DFT results

NaTaO3 in R3c by MACE-MPA-0+D3(BJ) (machine-learned potential) => volume per atom 12.0 Å³ per atom; vs expt.: NaTaO3 (Pnma): volume = 12.54 Å³/atom (diffraction)
trigonal Ge1 Si2 in P3m1, #156 by DFT-PBEsol => volume per atom 21.0 Å³ per atom
orthorhombic In1 N8 Sc5 Y2 in C222, #21 by DFT-PBEsol => volume per atom 12.2 Å³ per atom
tetragonal Br6 Cs1 Na1 Pb2 in P4/mmm, #123 by PET-OMat-S+D3(BJ) (machine-learned potential) => volume per atom 42.4 Å³ per atom
anatase titanium dioxide in I41/amd, #141, uniaxially strained by -2% along [110] by GFN1-xTB (tight binding) => volume per atom 10.1 Å³ per atom; vs expt.: unstrained TiO2 (I41/amd): volume = 11.17 Å³/atom (diffraction)
orthorhombic Bi1 Li2 Nb1 O6 in Amm2, #38 by DFT-PBEsol => volume per atom 15.1 Å³ per atom
fcc silver by DFT-PBE => volume per atom 17.8 Å³ per atom; vs expt.: volume = 17.05 Å³/atom (293 K, diffraction)
cubic Ca1 Hf1 K1 Nb1 O6 in F-43m, #216 by DFT-PBEsol => volume per atom 13.1 Å³ per atom
rhombohedral Ni1 O6 Ti2 Zn1 in R3, #146 by PET-OMat-S (machine-learned potential) => volume per atom 10.5 Å³ per atom
monoclinic Al1 Ga2 In1 Sb4 in Cm, #8, uniaxially strained by +1% along [100] by MACE-MPA-0 (machine-learned potential) => volume per atom 31.5 Å³ per atom
rhombohedral silver orthoborate in R32, #155 by DFT-r2SCAN => volume per atom 13.3 Å³ per atom; vs expt.: volume = 13.59 Å³/atom (diffraction)
SiGe in P-3m1, +1.6% biaxial strain in the (11-20) plane by GFN1-xTB (tight binding) => volume per atom 23.6 Å³ per atom
cubic spinel CuRh2O4 by DFT (LDA) (remark: doubtful) => volume per atom 10.5 Å³ per atom; vs expt.: CuRh2O4 (I41/amd): volume = 10.76 Å³/atom (295 K, diffraction)
PtNi3GeSi3 in Pm, -1.2% biaxial strain in the (001) plane by MACE-MPA-0 (machine-learned potential) => volume per atom 13.2 Å³ per atom
vacancy-ordered double perovskite rubidium hexabromoplatinate in Fm-3m, #225 by PET-OMat-S (machine-learned potential) => volume per atom 34.5 Å³ per atom
trigonal As2 Cd2 Sr1 in P-3m1, #164, (0001) in-plane biaxial strain of -1.2% by PET-MAD-S 1.6 (machine-learned potential) => volume per atom 25.4 Å³ per atom
YRe2SiC in Cmcm by PET-OMat-S (machine-learned potential) => volume per atom 15.7 Å³ per atom
PbF2 in Fm-3m by PET-OMAD-S (machine-learned potential) => volume per atom 17.1 Å³ per atom; vs expt.: volume = 18.02 Å³/atom (diffraction)
monoclinic As2 Ga1 In1 in Cm, #8, uniaxially strained by +2.4% along [100] by MACE-MPA-0 (machine-learned potential) => volume per atom 27.0 Å³ per atom
tetragonal Mo1 N1 Ta1 in I-4m2, #119 by DFT-r2SCAN => volume per atom 12.6 Å³ per atom; vs expt.: Mo1 N1 Ta1 (P4/nmm): volume = 12.34 Å³/atom (diffraction)
Li2FeCoO4 in I-4m2 by PET-OMat-S (machine-learned potential) => volume per atom 9.0 Å³ per atom
cubic Ag1 Fe1 In1 Pd1 in F-43m, #216, at 8 gigapascals by CHGNet 0.3.0 (machine-learned potential) => volume per atom 15.9 Å³ per atom
hexagonal zirconium carbide in P-6m2, #187 by RPBE => volume per atom 13.8 Å³ per atom; vs expt.: ZrC (Fm-3m): volume = 12.98 Å³/atom (298 K, diffraction)
MnFeNi in Imm2, -1.2% biaxial strain in the (001) plane by MACE-MPA-0 (machine-learned potential) => volume per atom 11.1 Å³ per atom